Computed values

We ran MACE-MPA-0 (machine-learned potential) on hexagonal MgNi<sub>5</sub> (P-62m) and found that its bulk elastic modulus is 116 GPa.

When IrNi5 (P-62m) is calculated with LDA, the net magnetization is 0.56 Bohr magnetons per atom.

We ran RPA@r2SCAN on rhombohedral Ta<sub>2</sub>W<sub>5</sub> (R-3m) and found that its heat of formation is -0.09 eV/atom.

When rhombohedral BiAsTe<sub>3</sub> (R3m) is calculated with rVV10, the heat of formation is -0.09 eV/atom.

When Cr2AuN (Pmmn) is calculated with PET-OMat-S (machine-learned potential) (remark: not the ground state; without LO-TO splitting), the highest-frequency Γ mode without LO–TO splitting is 543 1/cm.

When HfO3 (Cmcm) is calculated with rev-vdW-DF2, the volume is 11.7 Å^3/atom.

When cubic Ti<sub>3</sub>Si (Fm-3m) is calculated with RPA@PBEsol (remark: doubtful: it includes the strain energy of another functional's geometry), the heat of formation is -0.25 eV/atom.

When trigonal BiAs<sub>2</sub>Te<sub>3</sub> (P-3m1) (shear strain of +3.6% between the [1-100] and [0001] directions) is calculated with PET-MAD-S 1.6+D3(BJ) (machine-learned potential), the strain energy is 3.038 meV per atom and the σ<sub>shear</sub> is 0.931 GPa.

When rhombohedral Mg<sub>2</sub>YBiO<sub>6</sub> (R3) is calculated with SevenNet-l3i5 (machine-learned potential), the volume is 12.7 Å^3/atom.

In the lab, N2 (Pa-3) shows an optical gap of 8.5 eV (film, 6 K, VUV absorption). When α-N (Pa-3) is calculated with DD-PBE0, the calculated band-gap energy is 14.72 eV.

We ran vdW-DF on rhombohedral In<sub>3</sub>Te<sub>4</sub> (R-3m) and found that its calculated band-gap energy is 0.00 eV.

We ran rev-vdW-DF2 on hexagonal Te<sub>2</sub>Se (P6<sub>3</sub>mc) (uniaxially strained by +1.5% along [0001]) and found that its volume is 30.2 Å^3/atom.

We ran HSE06 on Y3NiIn5 (P-62m) and found that its electronic density of states near the Fermi level (within about 0.2 eV) is 0.247 states/eV per atom, its shear modulus (VRH average) is 50.95 GPa, its VRH Young's modulus is 124.3 GPa, its C11 is 132.6 GPa, its C12 is 43.94 GPa and its C13 is 47.96 GPa.

When tetragonal Hg<sub>2</sub>Be<sub>3</sub>S<sub>4</sub>Se (I-4m2) is calculated with HSE03, the calculated band-gap energy is 2.19 eV.

When tetragonal NiZr<sub>4</sub>N<sub>5</sub> (I4/m) is calculated with PET-OMat-S (machine-learned potential), the bulk elastic modulus is 223 GPa.

We ran r2SCAN on trigonal HfTi<sub>2</sub>SnS<sub>8</sub> (P3m1) (remark: doubtful: it includes the strain energy of another functional's geometry) and found that its heat of formation is -1.32 eV/atom.

We ran HSE06+D3 on trigonal Sn<sub>2</sub>PtS<sub>3</sub>Se<sub>3</sub> (P3m1) (-1.6% (0001) biaxial strain) and found that its unit-cell edge length a is 3.628 angstrom, its unit-cell parameter c is 18.05 angstrom, its density ρ is 6.181 g/cm^3, its nearest-neighbor distance averaged over all atoms is 2.533 angstrom, its shortest Se–X distance (X in the first shell) is 2.470 angstrom and its longest Se bond length in the first coordination shell is 2.649 angstrom.

When Ag2InGaS4 (I-42m) is calculated with r2SCAN, the unit-cell edge length a is 5.499 angstrom, the unit-cell parameter c is 12.13 angstrom, the density ρ is 4.784 g/cm^3 and the nearest-neighbor distance averaged over all atoms is 2.383 angstrom.

When orthorhombic Hf<sub>4</sub>Fe<sub>4</sub>Cu<sub>2</sub>Rh<sub>2</sub>AlIn<sub>3</sub> (Fmm2) is calculated with PET-OMat-S (machine-learned potential) (remark: not the ground state), the frequency of the lowest Γ-point optical mode (negative values denote imaginary frequencies) is 92.21 1/cm.

When CsYbSe2 (P63/mmc) is calculated with HSE06 (remark: doubtful: two programs disagree under PBEsol; 4f levels left out), the calculated band-gap energy is 2.73 eV.

When VHfS4 (I-4) (spins ferromagnetic) is calculated with PBEsol+SOC (remark: doubtful: the average over energy may be far from the value at the Fermi level itself, and can even change the other way), the electronic density of states near the Fermi level (within about 0.4 eV) is 0.498 states/eV per atom.

When rhombohedral LiFeSe<sub>2</sub> (R-3m) is calculated with PBEsol, the density ρ is 5.580 g/cm^3, the nearest-neighbor distance averaged over all atoms is 2.475 angstrom, the unit-cell edge length a is 3.544 angstrom, the unit-cell parameter c is 18.11 angstrom and the minimum distance from Fe to any other atom is 2.399 angstrom.

When tetragonal TaAg<sub>8</sub> (I4/mmm) (-0.8% (001) biaxial strain) is calculated with HSE06, the electronic density of states near the Fermi level (within about 0.2 eV) is 0.480 states/eV per atom.

We ran r2SCAN on tetragonal Pb<sub>3</sub>Cd<sub>2</sub>S<sub>5</sub> (I4/mmm) (-0.75% (100) biaxial strain) and found that its electron effective mass is 0.27 mₑ.